Calculated properties

hexagonal trilithium phosphide, under biaxial strain of +0.5% in the (112̄0) plane / GGA-PBEsol / cell length a: 4.216 angstrom / lattice parameter c: 7.546 angstrom / density: 1.486 g/cm^3 / ⟨dNN⟩: 2.466 angstrom / shortest P–neighbor distance in the first coordination shell: 2.428 angstrom / d_max from P to its first coordination shell: 2.746 angstrom [experiment: unstrained Li3P (hexagonal, P63/mmc): a = 4.264 Å, density = 1.43 g/cm³]
In2AlN3 (space group I-4m2), +3.6% uniaxial strain along [001] / GGA-PBEsol / cell length a: 3.326 angstrom / lattice parameter c: 14.91 angstrom / density: 6.012 g/cm^3 / ⟨dNN⟩: 2.042 angstrom / shortest N–neighbor distance in the first coordination shell: 1.939 angstrom / d_max from N to its first coordination shell: 2.158 angstrom
GaBNAs (space group P6̄m2), under biaxial strain of -1% in the (0001) plane / PBE+D3(BJ) / cell length a: 3.261 angstrom / lattice parameter c: 6.685 angstrom / density: 4.572 g/cm^3 / ⟨dNN⟩: 1.882 angstrom / shortest N–neighbor distance in the first coordination shell: 1.882 angstrom / d_max from N to its first coordination shell: 1.882 angstrom
Al2Cu (space group P-3m1) / r²SCAN / cell length a: 2.819 angstrom / lattice parameter c: 6.204 angstrom / density: 4.571 g/cm^3 / ⟨dNN⟩: 2.556 angstrom [experiment: Al2Cu (θ, tetragonal, I4/mcm): density = 4.34 g/cm³]
NaAlGe (space group P4/nmm) / GGA-PBEsol / cell length a: 4.146 angstrom / lattice parameter c: 7.353 angstrom / density: 3.221 g/cm^3 / ⟨dNN⟩: 2.777 angstrom [experiment: a = 4.164, c = 7.427 Å (diffraction)]
KZnSb (space group P6₃/mmc) / GGA-PBEsol / cell length a: 4.500 angstrom / density: 4.102 g/cm^3 / ⟨dNN⟩: 2.960 angstrom [experiment: a = 4.54, c = 10.5 Å (diffraction)]
Os (space group P63/mmc), at 6 GPa / GGA-PBEsol / cell length a: 2.715 angstrom / lattice parameter c: 4.291 angstrom / density: 23.07 g/cm^3 / ⟨dNN⟩: 2.657 angstrom / shortest Os–neighbor distance in the first coordination shell: 2.657 angstrom / d_max from Os to its first coordination shell: 2.715 angstrom [experiment: Os (hcp, P63/mmc) at ambient pressure: density = 22.48 g/cm³ (293 K); Os (hexagonal, P63/mmc) at ambient pressure: a = 2.75, c = 4.319 Å]
platinum, P = 10 GPa / GGA-PBEsol / cell length a: 3.876 angstrom / density: 22.25 g/cm^3 / ⟨dNN⟩: 2.741 angstrom / shortest Pt–neighbor distance in the first coordination shell: 2.741 angstrom / d_max from Pt to its first coordination shell: 2.741 angstrom / volume change: -3.136 % [experiment: Pt (cubic, Fm-3m) at ambient pressure: density = 21450 kg/m³, or 21.45 g/cm³ (293 K); Pt (fcc, Fm-3m) at ambient pressure: a = 3.924 Å]
alpha-titanium / GGA-PBEsol / cell length a: 2.901 angstrom / lattice parameter c: 4.590 angstrom / density: 4.752 g/cm^3 / ⟨dNN⟩: 2.841 angstrom / shortest Ti–neighbor distance in the first coordination shell: 2.841 angstrom / d_max from Ti to its first coordination shell: 2.901 angstrom [experiment: a = 2.95, c = 4.68 Å (hcp (α), 293 K, X-ray diffraction), density = 4.5 g/cm³ (α, hexagonal)]
CV₂ (space group P3̄m1) / GGA-PBEsol / cell length a: 2.859 angstrom / lattice parameter c: 4.479 angstrom / density: 5.963 g/cm^3 / ⟨dNN⟩: 2.004 angstrom [experiment: a = 2.906, c = 4.597 Å (Mo2C type, pseudohexagonal), density = 5.75 g/cm³ (Mo2C type, x-ray)]
HgTe (space group F-43m) / GGA-PBEsol / cell length a: 6.518 angstrom / density: 7.873 g/cm^3 / ⟨dNN⟩: 2.822 angstrom / mean nearest-neighbour (NN) distance of mercury for a coordination number of 4: 2.822 angstrom [experiment: a = 6.453 Å, density = 8.07 g/cm³ (coloradoite, natural mineral)]
NiAs-type palladium monotelluride, under biaxial strain of +0.75% in the (0001) plane / GGA-PBEsol / cell length a: 4.191 angstrom / lattice parameter c: 5.572 angstrom / density: 9.171 g/cm^3 / ⟨dNN⟩: 2.789 angstrom / shortest Te–neighbor distance in the first coordination shell: 2.792 angstrom / d_max from Te to its first coordination shell: 2.792 angstrom [experiment: unstrained PdTe (NiAs type, P63/mmc): a = 4.14 Å; unstrained PdTe (kotulskite, nickeline type, P63/mmc): density = 9.18 g/cm³]
AlBP₂ (space group P4̄m2) / GGA-PBEsol / cell length a: 3.468 angstrom / lattice parameter c: 5.213 angstrom / density: 2.641 g/cm^3 / ⟨dNN⟩: 2.109 angstrom / shortest B–neighbor distance in the first coordination shell: 2.042 angstrom / d_max from B to its first coordination shell: 2.042 angstrom
Tl (space group Im-3m) / GGA-PBEsol / cell length a: 3.853 angstrom / density: 11.87 g/cm^3 / ⟨dNN⟩: 3.336 angstrom [experiment: a = 3.882 Å (β, cI2), density = 11.75 g/cm³ (β, bcc, high-temperature phase, actual measurement temperature unclear)]
D022 vanadium trialuminide (space group I4/mmm), under uniaxial strain of -0.8% in the [110] direction / GGA-PBEsol / cell length a: 3.724 angstrom / lattice parameter c: 8.257 angstrom / density: 3.825 g/cm^3 / ⟨dNN⟩: 2.622 angstrom / shortest V–neighbor distance in the first coordination shell: 2.622 angstrom / d_max from V to its first coordination shell: 2.780 angstrom [experiment: unstrained VAl3 (tetragonal, I4/mmm): a = 3.78, c = 8.322 Å]
L10 NiCu (space group P4/mmm) / GGA-PBEsol / cell length a: 2.465 angstrom / lattice parameter c: 3.545 angstrom / density: 9.420 g/cm^3 / ⟨dNN⟩: 2.465 angstrom
Au (space group Fm-3m), at 4.5 GPa / GGA-PBEsol / cell length a: 4.048 angstrom / density: 19.73 g/cm^3 / ⟨dNN⟩: 2.862 angstrom / shortest Au–neighbor distance in the first coordination shell: 2.862 angstrom / d_max from Au to its first coordination shell: 2.862 angstrom / volume change: -2.338 % [experiment: Au (fcc, Fm-3m) at ambient pressure: a = 4.07 Å (298 K); Au (native gold, Fm-3m) at ambient pressure: density = 19.3 g/cm³]
rhombohedral ScCuO₂ / GGA-PBEsol / cell length a: 3.201 angstrom / lattice parameter c: 16.96 angstrom / density: 4.651 g/cm^3 / ⟨dNN⟩: 1.889 angstrom [experiment: a = 3.216, c = 17.089 Å (diffraction)]
NaNCO (space group R3m), under biaxial strain of +0.5% in the (0001) plane / r²SCAN / cell length a: 3.579 angstrom / lattice parameter c: 15.04 angstrom / density: 1.942 g/cm^3 / ⟨dNN⟩: 1.505 angstrom / shortest N–neighbor distance in the first coordination shell: 1.186 angstrom / d_max from N to its first coordination shell: 1.186 angstrom [experiment: unstrained NaNCO (F5_1 type, R3m): density = 1.937 g/cm³; unstrained NaNCO (R3m): a = 3.576, c = 15.1 Å]
rock salt barium monotelluride / GGA-PBEsol / cell length a: 6.949 angstrom / density: 5.244 g/cm^3 / ⟨dNN⟩: 3.474 angstrom [experiment: a = 7 Å (cF8), density = 5.13 g/cm³ (298 K)]
HfZrTi₂N₄ (space group I4̄m2) / r²SCAN / cell length a: 4.423 angstrom / lattice parameter c: 8.806 angstrom / density: 8.126 g/cm^3 / ⟨dNN⟩: 2.181 angstrom
L21 TiCu₂In / GGA-PBEsol / cell length a: 6.165 angstrom / density: 8.213 g/cm^3 / ⟨dNN⟩: 2.670 angstrom [experiment: a = 6.222 Å (diffraction)]
calcite-type nitrate of soda / r²SCAN / cell length a: 5.066 angstrom / density: 2.345 g/cm^3 / ⟨dNN⟩: 1.480 angstrom [experiment: a = 5.07, c = 16.829 Å (nitratite), density = 2.3 g/cm³ (particle specific gravity)]
cubic trilithium antimonide, under uniaxial strain of +0.5% in the [111] direction / r²SCAN / cell length a: 6.543 angstrom / density: 3.382 g/cm^3 / ⟨dNN⟩: 2.830 angstrom / shortest Li–neighbor distance in the first coordination shell: 2.830 angstrom / d_max from Li to its first coordination shell: 2.842 angstrom / average lateral strain: -0.002 % [experiment: unstrained Li3Sb (Fm-3m): a = 6.572 Å (powder); unstrained Li3Sb (β, Fm-3m): density = 3.29 g/cm³]
rock-salt SrTe (space group Fm-3m) / GGA-PBEsol / cell length a: 6.614 angstrom / density: 4.940 g/cm^3 / ⟨dNN⟩: 3.307 angstrom / shortest Sr–neighbor distance in the first coordination shell: 3.307 angstrom / d_max from Sr to its first coordination shell: 3.307 angstrom [experiment: a = 6.65 Å (rock salt), density = 4.83 g/cm³ (rock-salt)]
rock salt yttrium monoantimonide (space group Fm3̄m) / GGA-PBEsol / cell length a: 6.118 angstrom / density: 6.109 g/cm^3 / ⟨dNN⟩: 3.059 angstrom / mean nearest-neighbour (NN) distance of yttrium for a coordination number of 6: 3.059 angstrom [experiment: a = 6.165 Å (NaCl type), density = 5.97 g/cm³ (cubic)]
hcp scandium / GGA-PBEsol / cell length a: 3.277 angstrom / lattice parameter c: 5.082 angstrom / density: 3.158 g/cm^3 / ⟨dNN⟩: 3.168 angstrom / shortest Sc–neighbor distance in the first coordination shell: 3.168 angstrom / d_max from Sc to its first coordination shell: 3.277 angstrom [experiment: a = 3.308, c = 5.267 Å (hcp, 298 K), density = 2.99 g/cm³ (α, 293 K)]
MgO (space group Fm-3m) / GGA-PBEsol / cell length a: 4.216 angstrom / density: 3.571 g/cm^3 / ⟨dNN⟩: 2.108 angstrom / shortest O–neighbor distance in the first coordination shell: 2.108 angstrom / d_max from O to its first coordination shell: 2.108 angstrom [experiment: a = 4.212 Å (powder, 298 K, fine-grained sample, X-ray camera), density = 3.6 g/cm³ (periclase, 298 K)]
anti-CdI2-type ditantalum carbide / GGA-PBEsol / cell length a: 3.094 angstrom / lattice parameter c: 4.919 angstrom / density: 15.22 g/cm^3 / ⟨dNN⟩: 2.178 angstrom [experiment: a = 3.103, c = 4.938 Å (experimental value quoted from Bowman), density = 15.1 g/cm³ (298 K)]
niobium metal, P = 15 GPa / GGA-PBEsol / cell length a: 3.192 angstrom / density: 9.485 g/cm^3 / ⟨dNN⟩: 2.765 angstrom / shortest Nb–neighbor distance in the first coordination shell: 2.765 angstrom / d_max from Nb to its first coordination shell: 2.765 angstrom / volume change: -6.970 % [experiment: Nb (Im-3m) at ambient pressure: a = 3.3 Å (293 K, X-ray diffraction), density = 8.55 g/cm³ (298 K)]
2H-tin(IV) sulfide (space group P3̄m1) / PBE+D3(BJ) / cell length a: 3.669 angstrom / lattice parameter c: 5.791 angstrom / density: 4.497 g/cm^3 / ⟨dNN⟩: 2.583 angstrom / shortest Sn–neighbor distance in the first coordination shell: 2.583 angstrom / d_max from Sn to its first coordination shell: 2.583 angstrom [experiment: a = 3.65, c = 5.89 Å (CdI2 type), density = 4.5 g/cm³ (berndtite, synthetic)]
ScAlN2 (space group P4/mmm), -0.5% uniaxial strain along [110] / GGA-PBEsol / cell length a: 3.028 angstrom / lattice parameter c: 4.316 angstrom / density: 4.194 g/cm^3 / ⟨dNN⟩: 2.135 angstrom / shortest Sc–neighbor distance in the first coordination shell: 2.135 angstrom / d_max from Sc to its first coordination shell: 2.158 angstrom